Simulation summary

formula  case  functional  theoretical largest Eg near the Fermi energy [eV]  theoretical highest occupied to lowest unoccupied eigenvalue gap [eV]  lab value
anatase titanium dioxide  substitutional Pd on the Ti site, 25% Pd doping  OFR2  1.228  1.228  undoped TiO2 (anatase, I41/amd): band gap = 3.2 eV